First-principles data

## monoclinic zirconia [P2<sub>1</sub>/c]
HSE06@PBE results
calculated bandgap energy: 5.58 eV
experiment: band gap 5.5 eV